DFT results

Crystal  Symmetry  Case  Theory  Average volume per atom [A^3/atom]  expt.
ScInAl2N4  R-3m  -  SCAN  10.1  -
Ru2CuAl  P4mm  -  PBEsol  12.9  -
ZrMo2N3  P4/mmm  -  r²SCAN  10.8  -
AlGaSb2O8  P2  -1% biaxial strain in the (001) plane  r²SCAN  10.1  -
HfV2C2N  P3m1  -  r²SCAN  10.0  -
CuCd2GaSe4  I-4  -  HSE12s  25.4  -
B19 MoIr  Pmma  -1% [001] uniaxial strain  MACE-MPA-0 (machine-learned potential)  14.8  unstrained MoIr (Pmma): volume = 14.64 Å³/atom (diffraction)
RbAlBr6  P1  -  r²SCAN  39.4  -